Computed values

Crystal  Space group  System  Method  Remark  Result  observed
RbFeCl3  P63/mmc, #194  -2% isotropic strain within the (0001) plane  DFT (r2SCAN)  -  largest spin moment on one atom 3.538 μB; energy relative to the unstrained cell 2.977 meV/atom; mean in-plane stress, positive in tension -1.012 GPa  unstrained RbFeCl3 (P63/mmc): ordered moment = 2 μB (for Fe, 1.6 K, neutron powder diffraction)
PdCd3  Pm-3m  -  DFT (PBEsol)  -  density of states within about 0.2 eV of the Fermi level 0.302 states/eV per atom; mean Fermi velocity 12.07 10⁵ m/s; shear modulus (Hill average) 31.20 GPa; Young's modulus (Hill average) 85.16 GPa; elastic constant C11 125.8 GPa; elastic constant C12 94.42 GPa  -
RePdAgIn  F-43m  on the lattice of MnPdAgIn  DFT (PBEsol)  -  density of states at the Fermi level 0.643 states/eV per atom; mean Fermi velocity 3.938 10⁵ m/s; spin polarisation near the Fermi level -4.64 %; largest spin moment on one atom 1.516 μB  -
Fe6GeSi  P4/mmm, #123  -  PW91  -  density of states within about 0.2 eV of the Fermi level 0.731 states/eV per atom; spin polarisation near the Fermi level -62.76 %; largest spin moment on one atom 2.183 μB  -
MnCoAgSn  F-43m, #216  +1.6% axial strain in the [111] direction  SevenNet-l3i5 (machine-learned potential)  -  energy relative to the unstrained cell 1.148 meV/atom; uniaxial stress, positive in tension 1.425 GPa  -
In2SeS  P-3m1, #164  (0001)-plane biaxial strain: +1%, cell clamped out of plane  PBE+D3(BJ)  -  mean distance to the nearest neighbour 2.602 Å; shortest distance from S to its first shell of neighbours 2.557 Å; longest distance from S to its first shell of neighbours 2.557 Å  -
ScAlSi  P-6m2, #187  -  DFT (r2SCAN)  -  volume 17.8 Å³ per atom  -
NbMo  Cmm2, #35  -  DFT (r2SCAN)  -  density of states within about 0.2 eV of the Fermi level 0.653 states/eV per atom  -
NaAgGeS3  P21, #4  -  PBE+D3(BJ)  -  mean electron mass 0.29 electron masses  -
SiGe  P63/mmc  -  RPBE  doubtful: it includes the strain energy of another functional's geometry  energy of formation 0.39 eV per atom  -
Sc3In2N5  Immm  -  hybrid DFT (HSE06)  -  computed smallest direct gap 2.303 eV  -
Cs3FeF6  Fm-3m, #225  -  DFT (PBE)  -  density 4.227 g/cm³; mean distance to the nearest neighbour 2.352 Å; lattice constant a 9.631 Å; mean distance from the Fe site to its 6 nearest neighbours 1.973 Å  -
Mo2S3Te  Imm2, #44  +1.6% axial strain in the [100] direction  DFT-LDA  -  hole mass (harmonic mean over directions) 1.735 m_e  -
trigonal Te  P3121, #152  -  GW (G0W0@PBE)  -  computed band gap 0.47 eV  band gap = 0.33 eV
InAl2BN4  Pm, #6  -  PET-OMat-S (machine-learned potential)  -  volume 10.7 Å³ per atom  -
HfTiRuN3  P3m1, #156  -  optB86b-vdW  -  computed band gap 0.00 eV  -
CuAu-I GaAlAs2  -  -  DFT-LDA  -  volume 22.5 Å³ per atom  -
HfZr2GeO8  Pmm2, #25  -  SevenNet-0+D3(BJ) (machine-learned potential)  -  energy of formation -2.91 eV per atom  -
Mg2Zn2SeTe3  Pmm2, #25  [001]–[010] shear strain: +1.8%  DFT (PBE)  without LO-TO splitting  top optical phonon 277 cm⁻¹  -
Sr2CoBi2O6  Cmmm, #65  -  PBE+U  -  lattice constant a 5.272 Å; lattice constant b 25.18 Å; lattice constant c 5.225 Å  -
ScTiInC  P-6m2, #187  -  PET-OMat-S (machine-learned potential)  -  energy of formation -0.63 eV per atom  -
NbVMoO8  Cm, #8  -  TPSS  -  computed band gap 1.07 eV  -
Zn8S7Se  P3m1, #156  +3% axial strain in the [0001] direction  PET-OMAD-S (machine-learned potential)  -  volume 19.9 Å³ per atom  -
Cd2ZnTe3  P3m1, #156  -  LDA (VWN)  -  computed band gap 0.51 eV  -
InGa5N6  R3, #146  -  DFT (PBEsol)  doubtful: it includes the strain energy of another functional's geometry  energy of formation -0.62 eV per atom  -
wurtzite MgO  -  +1% isotropic strain within the (11-20) plane  DFT-LDA  -  hole mass (harmonic mean over directions) 0.994 m_e  -
Pb3F5I  Cmc21  at 4.5 GPa  DFT (PBEsol)  doubtful  mean electron mass 0.75 electron masses  -
wurtzite LiCl  -  -  DFT (r2SCAN)  -  volume 20.6 Å³ per atom  LiCl (Fm-3m): volume = 17.00 Å³/atom (diffraction)
Ta3VO10  Amm2, #38  -0.8% isotropic strain within the (001) plane  PET-OMAD-S (machine-learned potential)  -  energy relative to the unstrained cell 1.110 meV/atom; mean in-plane stress, positive in tension -1.366 GPa  -
TaZn3  Pm-3m, #221  -  DFT (PBEsol)  -  density of states within about 0.2 eV of the Fermi level 0.314 states/eV per atom; mean Fermi velocity 5.945 10⁵ m/s  -
TaNbO4  Pmmm  +2.4% uniaxial strain along [010]  SevenNet-0 (machine-learned potential)  -  energy relative to the unstrained cell 8.301 meV/atom; uniaxial stress, positive in tension 9.302 GPa  -
PtNiGeSi  Pmn21  +2.25% biaxial strain in the (100) plane, other dimensions held  DFT (PBEsol)  -  density of states at the Fermi level 0.311 states/eV per atom; energy relative to the unstrained cell 15.53 meV/atom; mean in-plane stress, positive in tension 7.448 GPa  -